Computed values

SnSi₃O₈ (space group Cmmm); PBEsol; atomic volume: 9 Å3/atom
Al₂AsBi (space group R3m), in the unit cell of Al₂AsSb; revPBE; computed band gap Eg: 0.0 eV
monoclinic hafnium oxide, under an applied pressure of 7.5 GPa; PBEsol; atomic volume: 11 Å3/atom; vs lab value: HfO2 (P21/c) at ambient pressure: volume 11.53 Å³/atom (diffraction)
Au₃Ag₂Sn intermetallic (space group C2/m); PBEsol; atomic volume: 18 Å3/atom